DFT results

Q: What does DFT-PBEsol give for PdNi (space group R-3m, #166)?
A: The density of states N(E) averaged over approximately EF ± 0.2 eV is 1.533 states/eV per atom, the Fermi velocity averaged over the Fermi surface is 3.035 10⁵ m/s, the spin polarization near EF is -75.10 % and the largest local magnetic moment (spin contribution) is 0.826 μ_B.

In the lab, unstrained TiH2 (I4/mmm) shows a volume of 7.25 Å³/atom (diffraction).
Task: estimate the DFT-PBEsol result for epsilon-titanium dihydride (+1% equibiaxial strain in (110)).
Answer: cell volume per atom 7 Å³/atom

Q: What does DFT-PBEsol give for ordered In0.5Al0.5N (space group P3m1, #156) (-0.5% equibiaxial strain in (0001))?
A: The unit-cell parameter a is 3.291 Å, the c is 5.465 Å, the calculated density is 5.503 g/cm^3, the average nearest-neighbor distance is 1.950 Å, the minimum first-shell coordination distance d_min of N is 1.865 Å and the longest N–X distance (X = first-shell neighbor) is 2.174 Å.

Q: What does DFT (LDA) give for AuAg7InBi (space group Pm, #6)?
A: The density of states N(E) averaged over approximately EF ± 0.2 eV is 0.287 states/eV per atom.

Q: What does DFT-PBE give for SnCdS2 (space group P4/mmm)?
A: The bulk modulus B is 60 GPa.

Experiment gives CdTe (P63mc) a band gap of 1.47 eV (film, UV-Vis absorption).
Q: What does HSE06@PBE give for wurtzite cadmium(II) telluride (space group P63mc, #186)?
A: The computed direct gap Eg,dir is 1.295 eV.

As measured, Pd (Fm-3m) has a shear modulus of 46.1 GPa (fcc), a Young's modulus of 117 GPa (99.5% purity), a C11 of 227.1 GPa (cubic, single crystal) and a C12 of 177.1 GPa (single crystal, 293 K, ultrasonic).
Q: What does WC give for palladium (Pd)?
A: The density of states N(E) averaged over approximately EF ± 0.2 eV is 2.138 states/eV per atom, the Fermi velocity averaged over the Fermi surface is 2.885 10⁵ m/s, the Hill shear modulus is 55.49 GPa, the Young's modulus (Voigt–Reuss–Hill average) is 153.2 GPa, the single-crystal elastic constant C11 is 253.1 GPa and the single-crystal elastic constant C12 is 192.6 GPa.

Task: estimate the B3LYP result for MgZnW2O8 (space group P2, #3) (under 8 GPa pressure).
Answer: computed direct gap Eg,dir 4.743 eV